Crystal  Space group  Case  Theory  Remark  Result  experiment
beta-InSe  -  -  LDA  without LO-TO splitting  maximum zone-center phonon frequency (no LO-TO splitting) 232 cm⁻¹  highest zone-centre phonon = 227 cm⁻¹ (micro-Raman at room temperature)
BaCs2Cl4  I4/mmm  -  r2SCAN+D4  -  formation energy per atom -2.51 eV per atom  -
CuPb2O2F2  I4/mmm  -  r2SCAN+rVV10  -  formation energy per atom -1.64 eV per atom  -
LaSI  R-3m  -  PET-OMAD-S+D3(BJ) (machine-learned potential)  -  direction-averaged lattice contribution to the thermal conductivity at 300 K 0.857 W/m-K; lattice thermal conductivity κ⊥ (normal to c) at 300 K 0.918 W/m-K; c-axis κ_lat at 300 K 0.734 W/m-K; average lattice thermal conductivity of the isotopically pure crystal at 300 K 0.859 W/m-K  -
ZnRb2SiTe4  I-42m  -  PBEsol  -  hole conductivity effective mass (directional harmonic mean) 0.665 mₑ; Hill shear modulus 10.65 GPa; Young's modulus (Voigt–Reuss–Hill average) 27.05 GPa; stiffness matrix element C11 32.44 GPa; stiffness matrix element C12 12.88 GPa  -
NaLuP2O6  R3  -  PBEsol  without LO-TO splitting  maximum zone-center phonon frequency (no LO-TO splitting) 1211 cm⁻¹  -
In4GeS3  I4/mmm  -  PET-OMat-S (machine-learned potential)  without LO-TO splitting  maximum zone-center phonon frequency (no LO-TO splitting) 197 cm⁻¹  -
AgAsO2  P21/m  -  HSE06  -  formation energy per atom -0.70 eV per atom  -
In2CaAs2  R-3m  -  PET-OMAD-S (machine-learned potential)  -  stiffness matrix element C44 24.42 GPa; isotropic Poisson ratio (VRH) 0.257; longitudinal wave velocity of the polycrystalline aggregate 4.046 km s⁻¹; polycrystalline shear wave velocity 2.315 km s⁻¹; θD^el 257.5 K  -
InNaAg2I4  P2/m  -  PBEsol  -  frequency of the lowest Γ-point optical mode (negative values denote imaginary frequencies) 19.65 cm⁻¹; orientationally averaged electronic relative permittivity εr,∞ 7.275; directionally averaged long-wavelength refractive index 2.697  -
MoRb2H4Br2  I4/mmm  -  HSE06  -  total magnetic moment per atom 0.22 Bohr magnetons per atom  -
ZrV2C2  Immm  on the lattice of ZrTa2C2  PBEsol  -  resistivity ρ at 300 K 25.9 μΩ·cm  -
Ta3V  P2/m  -  r2SCAN  -  calculated band gap Eg 0.00 eV  -
BeMgSe2  Cm  -  PBEsol  -  directionally averaged long-wavelength refractive index 2.349  -
Al2AgCuBr8  C2  -  r2SCAN  -  calculated band gap Eg 2.69 eV  -
Ba3Sr  Fm-3m  -  PET-OMat-S (machine-learned potential)  -  volume per atom 61.0 Å³ per atom  -